Calculated properties

G0W0 from r2SCAN run on In2Ba6O9 (space group I4/m), start: r²SCAN finished: least direct gap by G0W0 from r2SCAN = 4.31 eV, excess of the least direct gap over the band gap by G0W0 from r2SCAN = 0.00 eV
HSE06 hybrid DFT run on Na3BO3 (space group P63/m) finished: theoretical least direct gap = 4.38 eV, density = 2.48 g/cm³, energy above competing phases = 33 meV/atom
r2SCAN meta-GGA run on lanthanum tantalate (space group C2/c) finished: static dielectric constant = 21.8 [measured: LaTaO4 (monoclinic P21/c): static permittivity = 21.2 (ceramic, 300 K, infrared reflectivity fit)]
r2SCAN meta-GGA run on Cs2BaAu4 (space group Immm) finished: density = 8.16 g/cm³, cohesive energy = 2.94 eV/atom, states at Fermi level = 0.408 per eV per atom
r2SCAN meta-GGA run on BeCoLa (space group P4/nmm) finished: bulk modulus = 44 GPa
r2SCAN+U run on VSc2O5 (space group P1) finished: shear modulus = 77 GPa, Young's modulus = 202 GPa
r2SCAN meta-GGA run on Li6Ba8Mg2NF23 (space group Imm2) finished: bulk modulus = 75 GPa
r2SCAN meta-GGA run on Zr2Pb (space group P63/mmc) finished: shear modulus = 52 GPa, Young's modulus = 133 GPa
r2SCAN meta-GGA run on Au4Cu5Si (151) surface (space group Cmmm) finished: surface energy = 1.15 J/m²
r2SCAN meta-GGA run on AlGaCa2O5 (space group Ima2) finished: bulk modulus = 150 GPa
r2SCAN meta-GGA run on HgBaO2 (space group R-3m) finished: shear modulus = 11 GPa, Young's modulus = 30 GPa
r2SCAN+rVV10 run on Ac2SbP (space group P63/mmc) finished: net magnetic moment = 0.00 μB per atom
r2SCAN meta-GGA run on Ti2NaN3 (space group Cmc21) finished: formation energy = -1.42 eV per atom
r2SCAN meta-GGA run on Hf26Nb2Mo4C19N13 (space group Pmmm) finished: formation energy = -1.30 eV per atom
GGA-PBEsol run on NiMo3Ge4 (space group R3) finished: volume = 14.6 Å³ per atom
r2SCAN+U run on Sn13Ni4Y3 (space group Pm-3n) finished: shear modulus = 31 GPa, Young's modulus = 82 GPa